Co2Ga3Mn (P4/mmm, #123) by PBEsol => volume 11.9 Å³/atom
rocksalt magnesium oxide, uniaxial strain ∥ [001]: -2% by r2SCAN => volume 9.1 Å³/atom; vs lab value: unstrained MgO (Fm-3m): volume 9.35 Å³/atom (300 K, diffraction)
AgAuHfZr (P4mm, #99) by r2SCAN => volume 19.6 Å³/atom
BrH4K5 (Immm, #71) by PBEsol => volume 25.5 Å³/atom
cubic zinc sulfide, (110) biaxial strain, ε = -0.8% by PET-MAD-S 1.6 (machine-learned potential) => volume 19.4 Å³/atom; vs lab value: unstrained ZnS (F-43m): volume 19.84 Å³/atom (diffraction)
AlIn2N3 (P3m1, #156), uniaxial strain ∥ [0001]: -1% by N12 => volume 13.5 Å³/atom
ordered LiGa0.5Al0.5O2 (I-4, #82) by HSE06 => volume 10.4 Å³/atom
Al2AsGaN2 (P3m1, #156) by HSE06 => volume 13.8 Å³/atom
Ba2IP (R-3m, #166) by r2SCAN => volume 40.8 Å³/atom
ordered Rb0.5Na0.5Br (P4/nmm, #129) by PBEsol => volume 36.2 Å³/atom
CaHfPt2 (P4/mmm, #123) by PET-OMat-S (machine-learned potential) => volume 20.4 Å³/atom
C2Nb3P2Ti (P3m1, #156) by r2SCAN => volume 13.4 Å³/atom
FePt2 (C2/m, #12) by HSEsol => volume 14.1 Å³/atom
Mg5O6Zn (P-3m1, #164) by r2SCAN => volume 9.3 Å³/atom
Y2PdSi (Amm2) by PBEsol => volume 21.8 Å³/atom
HP1-silicon disulfide (P21/c, #14) by r2SCAN+D3(BJ) => volume 22.8 Å³/atom; vs lab value: SiS2 (I-42d): volume 21.34 Å³/atom (diffraction)